Simulation summary

- Ba2CoS2Br2 (space group I4/mmm), ferromagnetically ordered: revPBE (remark: doubtful) net spin moment 0.3 μB per atom
- VCo2NiSi2 (vanadium cobalt nickel silicide) (space group Pmc21), ε_biax = +2.4% in the (001) plane, all other strains zero: DFT (LDA) net spin moment 0.4 μB per atom
- FeCuO4 (iron copper oxide) (space group Amm2): rev-vdW-DF2 net spin moment 0.1 μB per atom
- Pt2NiCu intermetallic (space group P-6m2): DFT (LDA) net spin moment 0.3 μB per atom
- ZrCoSb (zirconium cobalt antimonide) (space group F-43m), in the unit cell of ZrCoBi: TASK net spin moment 0.0 μB per atom
- Mn6O7F5 (space group Cm): DFT-r2SCAN net spin moment 1.3 μB per atom
- Sr5Co2Cr3O14 (strontium cobalt chromium oxide) (space group P1): PBE+U net spin moment 0.2 μB per atom
- MnFe3Co2Ni2 intermetallic (space group Fmmm), -1% (001) biaxial strain: DFT (LDA) net spin moment 2.0 μB per atom
- Co2OF2 (space group I4/mmm): DFT-r2SCAN net spin moment 0.0 μB per atom
- Eu6Ag23P (europium silver phosphide) (space group Fm-3m): PBE+U net spin moment 1.4 μB per atom
- Co2PtNi intermetallic (space group C2/m), ε_biax = +3.6% in the (001) plane, all other strains zero: DFT-PBE net spin moment 1.1 μB per atom
- VC (vanadium monocarbide) (space group Fm-3m), in the unit cell of NbC: DFT (LDA) net spin moment 0.0 μB per atom
- NiMn2SnO6 (nickel manganese tin oxide) (space group R3): HSE03 net spin moment 0.6 μB per atom
- Ir3Co (space group Cmmm), +0.75% biaxial strain in the (001) plane: DFT-PBE net spin moment 0.0 μB per atom
- Ni4TiSiO8 (space group F-43m): DFT-PBEsol net spin moment 0.6 μB per atom
- Co3SeSn2O (space group R3m): RPBE net spin moment 0.1 μB per atom
- L10 FeNi (space group P4/mmm): AM05 net spin moment 1.6 μB per atom; vs experiment: Fe0.5Ni0.5 (alloy, Fm-3m): saturation moment per atom 1.69 μB (experimental value quoted from Swartzendruber et al.)
- LuFe2 (space group Fd-3m): RPBE net spin moment 1.0 μB per atom; vs experiment: saturation moment per atom 0.99 μB (4.2 K, saturation magnetization)
- TiFe3Co2 intermetallic (space group Cmmm), -3% (010) biaxial strain: RPBE (remark: doubtful) net spin moment 1.5 μB per atom
- Sr2MnWO6 (strontium manganese tungsten oxide) (space group Fm-3m), in the unit cell of Sr2CuWO6: DFT-r2SCAN net spin moment 0.5 μB per atom
- VAsCl (space group Amm2), -1.5% (100) biaxial strain: rVV10 net spin moment 0.0 μB per atom
- Co3Ni3Cd2C2 (space group P4mm), +0.5% biaxial strain in the (110) plane: DFT-PBE net spin moment 0.1 μB per atom
- Ba3MnGe5O14 (space group P321): DFT-r2SCAN net spin moment 0.2 μB per atom
- LiPd2FeO4 (lithium palladium iron oxide) (space group C2/m), +3% (010) biaxial strain: DFT (LDA) net spin moment 0.3 μB per atom
- MnZn3SeTe3 (space group Amm2), 1 GPa: BLYP net spin moment 0.6 μB per atom
- FeTaTe4 (iron tantalum telluride) (space group P2/m): rev-vdW-DF2 net spin moment 0.1 μB per atom
- 4H-BaMnO3 (space group P63/mmc): PBE+U (remark: not the ground state) net spin moment 0.6 μB per atom
- Co2PdNi2 intermetallic (space group R-3m), +2% (0001) biaxial strain: DFT-PBEsol net spin moment 1.0 μB per atom
- VWS4 (vanadium tungsten sulfide) (space group P-3m1): DFT (LDA) net spin moment 0.0 μB per atom
- SrCu2B2O6 (space group I4/mcm): DFT-HSE06 (remark: not the ground state; doubtful) net spin moment 0.2 μB per atom
- MnRu2Co (space group P3m1): DFT-r2SCAN net spin moment 1.0 μB per atom
- TlMn7O12 (space group Im-3): PBE+U net spin moment 1.3 μB per atom